{"compound": "SnZr2S3Se3", "space_group": "P3m1", "method": "MACE-MPA-0+D3(BJ) (machine-learned potential)", "bulk modulus [GPa]": 40}
{"compound": "W2MnCr3", "space_group": "Amm2", "method": "DFT (PBEsol)", "bulk modulus [GPa]": 292}
{"compound": "Al4Rh2Ru", "space_group": "Cmmm", "method": "DFT (PBEsol)", "bulk modulus [GPa]": 175}
{"compound": "CoPdSi", "space_group": "F-43m", "method": "DFT (PBEsol)", "bulk modulus [GPa]": 196}
{"compound": "InWO4", "space_group": "Cmmm", "method": "DFT (PBEsol)", "bulk modulus [GPa]": 200}
{"compound": "WTi2C2Si", "space_group": "P6_3mc", "method": "PET-OMAD-S (machine-learned potential)", "bulk modulus [GPa]": 204}
{"compound": "FeAsO4 (ferric arsenate)", "space_group": "I4_1md", "method": "DFT (PBEsol)", "bulk modulus [GPa]": 238}
{"compound": "CoBi", "space_group": "P63/mmc", "method": "PET-OMAD-S (machine-learned potential)", "bulk modulus [GPa]": 115}
{"compound": "ordered Cd0.2Zn0.8Te", "space_group": "R3m", "method": "SevenNet-l3i5 (machine-learned potential)", "bulk modulus [GPa]": 42}
{"compound": "Ra2Mg4Se3S3", "space_group": "C2", "method": "PET-MAD-S 1.6 (machine-learned potential)", "bulk modulus [GPa]": 50}
{"compound": "NiRh2Sb", "space_group": "I4/mmm", "method": "SevenNet-l3i5 (machine-learned potential)", "bulk modulus [GPa]": 195}
{"compound": "Ta3VC4", "space_group": "Pm-3m", "method": "DFT (PBEsol)", "bulk modulus [GPa]": 336}
{"compound": "CuAuMg2", "space_group": "P4/mmm", "method": "PET-OMAD-S (machine-learned potential)", "bulk modulus [GPa]": 79}
{"compound": "VTiAs", "space_group": "P4/nmm", "method": "MACE-MPA-0 (machine-learned potential)", "bulk modulus [GPa]": 127}
{"compound": "Zn3LaGe", "space_group": "I4mm", "method": "PET-OMat-S (machine-learned potential)", "bulk modulus [GPa]": 71}
{"compound": "zincblende magnesium selenide", "system": "pressure: 1 GPa", "method": "r2SCAN meta-GGA", "bulk modulus [GPa]": 54, "observed": "MgSe (Fm-3m): bulk modulus 62.8 GPa (powder, energy-dispersive X-ray diffraction under pressure)"}
{"compound": "W2ZrTa3", "space_group": "P4/mmm", "method": "HSE12", "bulk modulus [GPa]": 198}
{"compound": "RbCsH2Se2", "space_group": "Pm", "method": "MACE-MPA-0 (machine-learned potential)", "remark": "doubtful: it relaxed to a cell whose proportions differ from the given one's by over 8%", "bulk modulus [GPa]": 12}
{"compound": "Hg2Cd2Se2STe", "space_group": "Pm", "method": "DFT-LDA", "bulk modulus [GPa]": 54}
{"compound": "TaMoW2", "space_group": "P2/m", "method": "SevenNet-0 (machine-learned potential)", "bulk modulus [GPa]": 262}
{"compound": "ordered Sr0.5Ca0.5O2", "space_group": "C2", "method": "PET-OMat-S (machine-learned potential)", "bulk modulus [GPa]": 78}
{"compound": "Ga3AlMg2O8", "space_group": "R-3m", "method": "DFT (PBEsol)", "bulk modulus [GPa]": 179}
{"compound": "stishovite (silica)", "space_group": "P4_2/mnm", "method": "DFT (PBEsol)", "bulk modulus [GPa]": 294, "observed": "bulk modulus 300 GPa (stishovite, isothermal)"}
{"compound": "Au5Cr", "space_group": "P2/m", "method": "MACE-MPA-0 (machine-learned potential)", "remark": "not the ground state", "bulk modulus [GPa]": 132}
{"compound": "ordered MoAs0.25P1.75", "space_group": "P3m1", "method": "PET-OMAD-S (machine-learned potential)", "bulk modulus [GPa]": 139}
{"compound": "TeAsI", "space_group": "P63mc", "method": "rVV10", "bulk modulus [GPa]": 28}
{"compound": "HgBaPH", "space_group": "P4/nmm", "method": "PET-MAD-S 1.6 (machine-learned potential)", "bulk modulus [GPa]": 36}
{"compound": "ZnAgY4", "space_group": "P4/mmm", "method": "HSE06 hybrid DFT", "bulk modulus [GPa]": 52}
{"compound": "GaIn2Te2Se", "space_group": "P-3m1", "method": "SevenNet-0 (machine-learned potential)", "bulk modulus [GPa]": 41}
{"compound": "Zn2HgCdTe4", "space_group": "Cm", "method": "PET-OMat-S (machine-learned potential)", "bulk modulus [GPa]": 37}
{"compound": "Ti4Bi2Sb5As", "space_group": "Amm2", "method": "PET-MAD-S 1.6 (machine-learned potential)", "bulk modulus [GPa]": 83}
{"compound": "CaCdGe", "space_group": "P4/nmm", "method": "PET-MAD-S 1.6 (machine-learned potential)", "bulk modulus [GPa]": 53}